Computed values

- Ca4P2ClI (R-3m): DFT (r2SCAN) volumetric mass density 2.895 g/cc, mean nearest-neighbour distance 2.935 Å, cell parameter a 4.243 Å, lattice parameter c 42.45 Å, average nearest-neighbor distance at the 6-coordinate P site 2.833 Å
- CoAlCu (I4mm): DFT (r2SCAN) lowest zone-centre optic mode frequency (negative when imaginary) 212.0 1/cm
- TiCoCuSn (F-43m, cubic): PET-OMat-S (machine-learned potential) lowest zone-centre optic mode frequency (negative when imaginary) 121.9 1/cm
- LaYO3 (P21/m): DFT-PBEsol V/N 18.2 Å^3/atom
- wurtzite-derived MgGeN₂: PET-MAD-S 1.6 (machine-learned potential) enthalpy of formation -0.77 eV/atom
- HgCaC₄N₄S₄ (I-4, tetragonal): r2SCAN+SOC (remark: doubtful) harmonic mean of the directional hole effective masses 3.207 m_e
- ZnSiAs₂ (R3m, rhombohedral), +2% equibiaxial strain in (11-20): SCAN density of states within about 0.2 eV of the Fermi energy 0.120 states/eV per atom
- SrAgBi (Cmc2₁, orthorhombic): PET-MAD-S 1.6 (machine-learned potential) V/N 30.0 Å^3/atom; vs measured: SrAgBi (P63/mmc): volume = 29.10 Å³/atom (diffraction)
- Sn₄Te₃Se (C2, monoclinic): PET-OMat-S (machine-learned potential) V/N 32.0 Å^3/atom
- FrRbCu2Te2 (C2/m): DFT-PBEsol V/N 31.6 Å^3/atom
- Cu₄Ta₃NbO₁₂ (C2, monoclinic): MACE-MPA-0 (machine-learned potential) transverse acoustic velocity vT in polycrystalline form 1.992 km s⁻¹, elastic Debye temperature θD 271.5 K
- SrAg₂GaSn (Imm2, orthorhombic): DFT (r2SCAN) V/N 23.5 Å^3/atom
- Ag2ScGaSSe3 (P1): r2SCAN+D3(BJ)-ATM+SOC V/N 25.0 Å^3/atom
- In₄NAs₃ (Amm2, orthorhombic): HSE03 density of states within about 0.2 eV of the Fermi energy 0.101 states/eV per atom
- Ba₃HgN₂O (P4/mmm, tetragonal): hybrid DFT (HSE06) elastic tensor component C33 165.3 GPa, elastic tensor component C44 25.08 GPa, VRH Poisson's ratio 0.281, vL (polycrystal) 3.902 km s⁻¹, transverse acoustic velocity vT in polycrystalline form 2.154 km s⁻¹, elastic Debye temperature θD 251.1 K
- K₂AgSbO₄ (I-4, tetragonal), -1% equibiaxial strain in (001): vdW-DF3-opt2 V/N 18.0 Å^3/atom
- ZnHg₂SeTe₂ (P3m1, trigonal): PET-OMat-S (machine-learned potential) enthalpy of formation -0.26 eV/atom
- BaSrScSbO₆ (Cm, monoclinic): DFT-PBEsol lowest zone-centre optic mode frequency (negative when imaginary) 23.36 1/cm, mean electronic dielectric constant ε∞ 4.450, polarization-averaged long-wavelength refractive index 2.110
- LiS8 (P-1), at 3 GPa: HSE06+D3(BJ) V/N 17.9 Å^3/atom
- ZrWS₄ (P-6m2, hexagonal): GFN1-xTB (tight binding) (remark: doubtful: it relaxed to a cell whose proportions differ from the given one's by over 8%) density of states within about 0.2 eV of the Fermi energy 0.632 states/eV per atom, VRH shear modulus G 23.33 GPa, Hill Young's modulus EH 61.53 GPa, VRH Poisson's ratio 0.319
- PbTe (P6₃/mmc, hexagonal), uniaxially strained by +1.6% along [11-20], zero transverse strain: DFT (LDA) (remark: without LO-TO splitting) highest optical phonon frequency at Γ 109 1/cm; vs measured: unstrained PbTe (rocksalt, Fm-3m): highest zone-centre phonon = 25.81 cm⁻¹ (single crystal, 100 K, inelastic neutron scattering)
- In₂CoNiSb₂ (R3m, rhombohedral), +1% equibiaxial strain in (10-10): DFT-PBEsol lowest zone-centre optic mode frequency (negative when imaginary) 74.88 1/cm
- SiO₂ (Pbca, orthorhombic): DFT (r2SCAN) static k value 9.9; vs measured: SiO2 (amorphous, quartz glass): static permittivity = 3.8
- B11 TiAg (P4/nmm, tetragonal), uniaxial [110] strain of +2.4%: DFT-PBEsol (remark: without LO-TO splitting) highest optical phonon frequency at Γ 301 1/cm
- MgCd4Te5 (I-4m2): hybrid DFT (HSE06) V/N 35.0 Å^3/atom
- MgHfN₂ (R-3m, rhombohedral), lattice fixed to that of MgTiN₂: r2SCANh theoretical direct gap Eg,dir 3.001 eV
- Ca₂FeN₂ (C2/m, monoclinic): DFT-PBEsol (remark: not the ground state) cell parameter a 10.68 Å, b lattice parameter 4.908 Å, lattice parameter c 6.566 Å, volumetric mass density 3.695 g/cc, mean nearest-neighbour distance 2.028 Å, angle β between the conventional lattice vectors a and c 121.1 °
- Mo₄Si₃Ge (C2/m, monoclinic): DFT (r2SCAN) V/N 14.8 Å^3/atom
- SrTaN₂ (R-3m, rhombohedral): DFT-PBEsol (remark: without LO-TO splitting) highest optical phonon frequency at Γ 593 1/cm
- Au₄Sn₃GeAs₄ (P1, triclinic): DFT (r2SCAN) V/N 24.3 Å^3/atom
- Be₂Sn₂BiSb₃ (C2, monoclinic): HISS theoretical band gap 0.60 eV
- CdGe₄Te₅ (I4/mmm, tetragonal), lattice fixed to that of CdSn₄Te₅: DFT (r2SCAN) (remark: without LO-TO splitting) highest optical phonon frequency at Γ 159 1/cm